Computed values

Within HSEsol, orthorhombic CuGeO3 is found to have a calculated electronic band gap of 4.0 eV. In experiments on CuGeO3 (Pmma), the band gap is 3.5 eV (orthorhombic chain germanate, optical absorption).
tetragonal NdTe2 (No. 129) was studied in PBEsol, where its cell parameter a equals 4.440 angstrom and its c lattice constant equals 9.016 angstrom. Measurements on it find a = 4.413, c = 9.026 Å (diffraction).
Sb5O7I (P21/c) was studied in HSEsol, where its calculated electronic band gap equals 3.5 eV. Experimentally, it has an optical gap of 3.3 eV (2MC, single crystal, 298 K, optical absorption edge).
orthorhombic S3Th2 (No. 62) was studied in MS2, where its cell parameter a equals 10.818 angstrom, its unit cell dimension b equals 3.903 angstrom and its c lattice constant equals 10.859 angstrom. In experiments on S3Th2 (Pnma), a = 10.99, b = 3.96, c = 10.85 Å (diffraction, on the paper's own axes).
monoclinic CrS (No. 15) was studied in r2SCAN+D4, where its site-resolved spin magnetic moment of Cr equals 3.29 μB. Measurements on it find an ordered moment of 3.4 μB (for Cr, 77 K).
Within PET-OMat (a learned potential that was trained on PBE), at its own relaxed structure and not DFT's, monoclinic Cl5Ta (No. 12) is found to have a cell volume per atom of 35 A^3/atom. When Cl5Ta (C2/m) is measured, the volume is 26.38 Å³/atom (193 K, diffraction).
Within vdW-DF2, Mn7SiO12 (I41/acd) is found to have a cell volume per atom of 11 A^3/atom. When it is measured, the volume is 10.33 Å³/atom (diffraction).
Within rVV10, cubic C6Cr23 (No. 225) is found to have a formation energy per atom of 0.0 eV atom⁻¹. Experiment gives it a formation enthalpy of -327 kJ/mol (298 K).
CaTi2O4-type Cr2MgO4 was studied in rev-vdW-DF2, where its site-resolved spin magnetic moment of Cr equals 2.25 μB. In the lab, Cr2MgO4 (phase not stated) shows an ordered moment of 2.63 μB (for Cr, 4.2 K).
Within PBEsol, Bi2Br9Cs3 perovskite is found to have a calculated minimum direct band gap of 2.41 eV. Experimentally, it has an optical gap of 2.84 eV (spectroscopic ellipsometry).
Within r2SCAN0, monoclinic Ga4S7Sn (No. 7) is found to have a calculated electronic band gap of 4.2 eV. When Ga4S7Sn (Pc) is measured, the band gap is 3.1 eV.
Within CAM-B3LYP, cubic Cu3LiS4Ti (No. 215) (on the r2SCAN structure) is found to have a calculated minimum direct band gap of 5.83 eV.
cubic EuO3Ti (No. 221) was studied in optB88-vdW, where its bulk modulus K equals 186 GPa. Measurements on EuO3Ti (Pm-3m) find a bulk modulus of 180.9 GPa (cubic perovskite, powder, 300 K, high-pressure x-ray diffraction).
Within PBEsol, cubic NiSbTi (No. 216) is found to have a cell parameter a of 5.872 angstrom. Measurements on it find a = 5.878 Å (diffraction).
β-Ti3Au (Pm-3n) was studied in HSE06, corrected for spin-orbit coupling, where its formation energy per atom equals -0.4 eV atom⁻¹.
cubic V (No. 229) was studied in HSEsol, where its site-resolved spin magnetic moment of V equals 0.55 μB.
perovskite F3MnRb (on the r2SCAN+U structure) was studied in r2SCAN+U with independent particles and G0W0's gap, at long wavelengths, where its refractive index equals 1.48 and its optical birefringence equals 0.000. Experiment gives it a refractive index of 1.478 (at 589 nm).
B2 GdRh was studied in MACE-MPA-0 (a learned potential that was trained on PBE), at its own relaxed structure and not DFT's, where its cell volume per atom equals 21 A^3/atom. Experimentally, it has a volume of 20.27 Å³/atom (diffraction).
Within PBE, β-Cs2O4S is found to have a cell parameter a of 8.495 angstrom, a unit cell dimension b of 6.344 angstrom and a c lattice constant of 11.171 angstrom. When it is measured, a = 8.218, b = 6.244, c = 10.916 Å (diffraction, on the paper's own axes).
Within PBE, siderite (FeCO3) (R-3c) (remark: of the electrons alone, at long wavelengths) is found to have a refractive index of 2.78 and an optical birefringence of 0.0882. When it is measured, the refractive index is 1.789 (calcite type, geometric mean of ordinary (twice) and extraordinary indices) and the size of the birefringence is 0.234 (siderite, at 589 nm).
Within vdW-DF3-opt2, orthorhombic Ba3Cs2O14P4 (No. 19) is found to have a calculated minimum direct band gap of 4.82 eV.
Within RPBE, L21 AlCu2Mn is found to have a formation energy per atom of -0.2 eV atom⁻¹.
monoclinic Ga2S3 (Cc) was studied in HSEsol, where its cell parameter a equals 11.133 angstrom, its unit cell dimension b equals 6.398 angstrom, its c lattice constant equals 6.994 angstrom and its angle β between lattice vectors a and c equals 121.11 degrees. As measured, Ga2S3 (Cc) has a = 11.117, b = 6.404, c = 7.03 Å (powder, X-ray diffraction, on the paper's own axes).
Within r2SCAN+rVV10, orthorhombic B2Mg3O6 (No. 58) is found to have a calculated electronic band gap of 6.2 eV.
orthorhombic B3CsGeO7 (No. 33) was studied in HSE06, where its calculated minimum direct band gap equals 6.62 eV. Experiment gives it a band gap of 5.76 eV.
Within r2SCAN, Ag2PdO2 (Immm) is found to have a cell volume per atom of 14 A^3/atom. Measurements on Ag2PdO2 (Immm) find a volume of 13.56 Å³/atom (diffraction).
Within HSEsol, rhombohedral Ca2N (No. 166) is found to have a c33 of 58.9 GPa, a c44 of 3.2 GPa and a c66 of 40.8 GPa.
C15 Mo2Zr was studied in LAK, where its net magnetic moment μ equals 0.0 μB per atom.
rock-salt CaO was studied in r2SCANh, where its bulk modulus K equals 119 GPa. Experiment gives it a bulk modulus of 105.9 GPa (polycrystal, 298 K, adiabatic).
orthorhombic Ba8S15Sn4 (No. 29) was studied in r2SCAN+D3, where its cell volume per atom equals 29 A^3/atom.
orthorhombic LiMgO4P (No. 62) was studied in revPBE, where its ε_∞ equals 2.65.
monoclinic EuGeK2Se5 (No. 14) was studied in optB88-vdW, where its formation energy per atom equals -1.1 eV atom⁻¹.